Computed values

| Crystal | Space group | Case | Method | Remark | Bulk elastic modulus [GPa] | expt. |
|---|---|---|---|---|---|---|
| Mo-Ag compound Mo5Ag | P2/m | - | MACE-MPA-0 (machine-learned potential) | - | 229 | - |
| B2 LuIr | Pm-3m | - | SevenNet-0 (machine-learned potential) | - | 151 | - |
| cubic Al3Ti | - | - | r²SCAN | - | 116 | Al3Ti (I4/mmm): bulk modulus 97 GPa (ultrasonic pulse echo) |
| TiWCo4 | F-43m | - | EAM (force field) | - | 194 | - |
| yttrium scandium indium nitride YSc2InN4 | R-3m | - | PET-MAD-S 1.6+D3(BJ) (machine-learned potential) | - | 183 | - |
| La-Pd-In-Ga compound LaPdInGa | Cmmm | - | MACE-MPA-0 (machine-learned potential) | - | 68 | - |
| Fe-Co-Pd compound Fe4Co3Pd | Im-3m | - | GGA-PBEsol | - | 212 | - |
| ordered RuGe0.125Si0.875 | Cm | - | MACE-MPA-0 (machine-learned potential) | - | 198 | - |
| Au-Ag compound AuAg | P-6m2 | - | EAM (force field) | - | 137 | - |
| S | P3121 | - | MACE-MPA-0 (machine-learned potential) | doubtful: it relaxed to a cell whose proportions differ from the given one's by over 8% | 8 | S (orthorhombic, Fddd): bulk modulus 7.7 GPa |
| Zn6SSe5 | P3m1 | - | GGA-PBEsol | - | 67 | - |
| La-Zn compound LaZn | Pm-3m | constrained to the YZn lattice | GGA-PBEsol | - | 89 | - |